First-principles data

formula & space group & case & functional & remark & result & lab value \\
\hline
orthorhombic Ag2 Au1 Sb3 & #42 & - & LAK & - & computed bandgap energy 0.00 eV & - \\
rhombohedral C2 Hf1 Si1 & #160 & - & DFT-PBEsol & - & computed bandgap energy 1.18 eV & - \\
orthorhombic CrVO4 & Cmcm & +0.8% biaxial strain in the (010) plane & PET-OMat-S (machine-learned potential) & not the ground state & average volume per atom 12.4 Å³/atom & unstrained CrVO4 (Cmcm): volume = 11.38 Å³/atom (diffraction) \\
MoSi4C5 & P3m1 & +1.6% uniaxial strain along [11-20] & GFN1-xTB (tight binding) & - & computed bandgap energy 0.00 eV & - \\
orthorhombic N5 Nb2 Ta1 Zr2 & #44 & +3% [100] uniaxial strain & SevenNet-l3i5 (machine-learned potential) & - & average volume per atom 11.5 Å³/atom & - \\
kappa-Al₂O₃ & - & - & rigid-ion Morse (force field) & - & average volume per atom 8.7 Å³/atom & volume = 9.03 Å³/atom (diffraction) \\
rhombohedral C5 Hf8 & #166 & under biaxial strain of -1% in the (0001) plane & rev-vdW-DF2 & - & computed bandgap energy 0.00 eV & - \\
monoclinic Ca1 Co1 F5 & #15 & - & PBE+U & - & net magnetization 0.00 μB per atom & - \\
VO2 & I41/amd & - & HSEsol & - & net magnetization 0.33 μB per atom & - \\
tetragonal Cd4 S1 Se1 Te2 & #111 & - & DFT (r2SCAN) & - & average volume per atom 31.0 Å³/atom & - \\
hexagonal Fe1 Ge1 Mn1 & #194 & under biaxial strain of +0.5% in the (0001) plane & CHGNet 0.3.0 (machine-learned potential) & - & energy relative to the unstrained structure 0.563 meV/atom; half-trace of the in-plane stress tensor (compression negative) 1.472 GPa & - \\
rhombohedral ordered Ge₀.₂₅Si₀.₇₅ & #166 & - & DFT (LDA) & - & lattice constant a 7.721 Å; c lattice constant 9.448 Å; crystallographic density Dx 3.205 g/cm³; average nearest-neighbor distance 2.355 Å & - \\